Within r2SCAN+U, orthorhombic TbMnO<sub>3</sub> (remark: without LO-TO splitting) is found to have a highest zone-center phonon frequency of 624 cm⁻¹. In experiments on it, the highest zone-centre phonon is 612.2 cm⁻¹ (powder, polarized micro-Raman at room temperature).